With SG4, we obtain for intermetallic Ca8Pd3Au [P422] a volume of 27.2 Å³/atom.
With HSE06, we obtain for Au3SeF2 [Immm] a volume of 18.7 Å³/atom.
With SevenNet-0 (machine-learned potential), we obtain for GeS2 [P4_12_12] a volume of 25.0 Å³/atom. In experiments on GeS2 (I-42d), the volume is 22.88 Å³/atom (diffraction).
Calculations on intermetallic BaAl [Imma] with PET-OMat-S (machine-learned potential) yield a volume of 34.0 Å³/atom.